Task: estimate the DFT (PBEsol) result for Mn1 Pd5 (#65).
Answer: V/N 14 Å³/atom

Task: estimate the PET-OMat-S (machine-learned potential) result for K2NiF4-type dicalcium silicate (#139) (+2% biaxial strain in the (100) plane).
Answer: V/N 11 Å³/atom
Experimentally, unstrained Ca2SiO4 (P21/c) has a volume of 12.37 Å³/atom (diffraction).

Q: What does r2SCAN meta-GGA give for KAgAsCl6 (C2)?
A: The V/N is 29 Å³/atom.

Task: estimate the WC result for In1 Pd3 (#221) (-0.8% uniaxial strain along [110]).
Answer: V/N 16 Å³/atom

Task: estimate the optB86b-vdW result for Pt1 Sn1 Y1 (#186).
Answer: V/N 22 Å³/atom

Task: estimate the HSE06+D3(BJ) result for S5 Te1 W3 (#8).
Answer: V/N 18 Å³/atom

Task: estimate the SevenNet-l3i5 (machine-learned potential) result for Au5 Pt1 (#65) (-2.4% biaxial strain in the (100) plane).
Answer: V/N 17 Å³/atom

Task: estimate the r2SCAN meta-GGA result for cubic thorium dioxide (-0.75% uniaxial strain along [111]).
Answer: V/N 15 Å³/atom
In experiments on unstrained ThO2 (Fm-3m), the volume is 14.57 Å³/atom (diffraction).

Q: What does r2SCAN meta-GGA give for Ga2 O5 Zn2 (#160) (-1.5% biaxial strain in the (10-10) plane)?
A: The V/N is 11 Å³/atom.

Task: estimate the HSE06 hybrid DFT result for HfAu4 (I4/m).
Answer: V/N 18 Å³/atom

Q: What does DFT (PBEsol) give for Ru2 Y1 Zn3 (#65)?
A: The V/N is 16 Å³/atom.

Q: What does PET-OMat-S (machine-learned potential) give for Ba4 Br3 I2 P1 (#8)?
A: The V/N is 46 Å³/atom.

Q: What does HSE06 hybrid DFT give for ordered Mg0.4Hg0.2Zn0.4O (#160) (at 3 GPa)?
A: The V/N is 13 Å³/atom.

Task: estimate the rVV10 result for sulfuric acid (H2SO4) (#15).
Answer: V/N 11 Å³/atom
Measurements on it find a volume of 11.15 Å³/atom (diffraction).

Q: What does TM give for Ni1 P2 Y1 (#119)?
A: The V/N is 16 Å³/atom.

Q: What does PET-OMat-S (machine-learned potential) give for C3 Nb2 Ti2 (#139)?
A: The V/N is 12 Å³/atom.

Q: What does vdW-DF3-opt2 give for potassium iodate (KIO3) (#173)?
A: The V/N is 21 Å³/atom.
In the lab, KIO3 (P1) shows a volume of 17.76 Å³/atom (diffraction).

Task: estimate the r2SCAN meta-GGA result for Ag1 Zn2 (#164).
Answer: V/N 15 Å³/atom

Q: What does r2SCAN meta-GGA give for cadmium oxide (CdO) (#225) (-2.25% biaxial strain in the (110) plane)?
A: The V/N is 13 Å³/atom.
As measured, unstrained CdO (Fm-3m) has a volume of 12.95 Å³/atom (diffraction).

Q: What does AM05 give for Cl6 Na2 Pb1 Sn1 (#146) (-1% uniaxial strain along [0001])?
A: The V/N is 29 Å³/atom.

Q: What does DFT (PBEsol) give for Au1 Pd4 (#71) (+1.5% biaxial strain in the (010) plane)?
A: The V/N is 15 Å³/atom.

Task: estimate the r2SCAN meta-GGA result for Fe1 Ni10 Pt1 (#12).
Answer: V/N 11 Å³/atom

Q: What does DFT (PBEsol) give for ordered Mg0.5Hg0.5PbAs1.5P0.5 (#1)?
A: The V/N is 29 Å³/atom.

Q: What does AM05 give for Sn2 Ta1 V1 (#107)?
A: The V/N is 20 Å³/atom.

Q: What does r2SCAN meta-GGA give for Ca1 La2 Ni2 (#10)?
A: The V/N is 27 Å³/atom.

Q: What does r²SCAN+rVV10 give for ordered NaCl0.5Br0.5 (#115)?
A: The V/N is 31 Å³/atom.

Task: estimate the AM05 result for Ga1 Rh7 (#225) (+2.4% uniaxial strain along [001]).
Answer: V/N 14 Å³/atom

Task: estimate the r2SCAN meta-GGA result for Be1 Te2 Zn1 (#160) (+3% biaxial strain in the (0001) plane).
Answer: V/N 27 Å³/atom

Q: What does DFT (PBEsol) give for chalcopyrite zinc tin phosphide (+1.6% biaxial strain in the (100) plane)?
A: The V/N is 23 Å³/atom.

Q: What does r2SCAN meta-GGA give for In6P3As2Sb (Pmm2)?
A: The V/N is 28 Å³/atom.

Q: What does r2SCAN meta-GGA give for paratellurite (tellurium dioxide) (-1.2% uniaxial strain along [100])?
A: The V/N is 15 Å³/atom.
When unstrained TeO2 (P41212) is measured, the volume is 14.66 Å³/atom (diffraction).

Task: estimate the r2SCAN meta-GGA result for WC-type molybdenum phosphide (-1.5% biaxial strain in the (11-20) plane).
Answer: V/N 14 Å³/atom
In the lab, unstrained MoP (P-6m2) shows a volume of 14.35 Å³/atom (diffraction).